According to GGA-PBEsol, CrIr (space group P4/mmm, #123) has an elastic stiffness constant C13 of 237.8 GPa, an elastic stiffness constant C33 of 519.3 GPa, an elastic stiffness constant C44 of 243.8 GPa, a ν (Hill average) of 0.258, a polycrystalline longitudinal sound velocity of 6.130 km/s and a S-wave velocity of the polycrystalline material of 3.501 km/s.
At the PET-OMat-S (machine-learned potential) level, Hf3Te2Se (space group R32, #155) shows a polycrystalline shear modulus in the Voigt-Reuss-Hill approximation of 71.73 GPa, an E_VRH of 178.7 GPa, an elastic stiffness constant C11 of 172.0 GPa, an elastic stiffness constant C12 of 71.55 GPa, an elastic stiffness constant C13 of 87.57 GPa and an elastic stiffness constant C33 of 234.3 GPa.
According to GGA-PBEsol, VCoGe (space group Pnma) (-2.4% biaxial strain in the (001) plane, other dimensions held) has a strain energy per atom of 22.40 meV/atom and an avg. in-plane stress (+ = tension) of -12.53 GPa.
At the r²SCAN level, Pb3CdSe4 (space group I4/mmm) (remark: doubtful: the gap is so narrow that the bands may be inverted) shows an electron band mass of 0.26 m_0.
According to GGA-PBEsol, BaEr2CoO5 (space group Immm) has an atomic volume of 13.1 Å3/atom. Experimentally, it has a volume of 13.67 Å³/atom (diffraction).
At the HSE level, HfMn2Ni9 (space group P4/mmm, #123) (-1.5% [100] uniaxial strain) shows an electronic DOS in a window of about ±0.4 eV centered on the Fermi energy of 0.235 states/eV per atom, a spin polarisation of the electronic states near the Fermi level of -21.26 % and a largest atomic spin magnetic moment of 3.966 μ_B.
At the PET-MAD-S 1.6 (machine-learned potential) level, MgSnH6 (space group P312) shows an atomic volume of 11.0 Å3/atom.
At the BKS (force field) level, SiO2 (space group P6222) shows a ΔE (vs. I41/amd phase) of -219.2 meV/atom.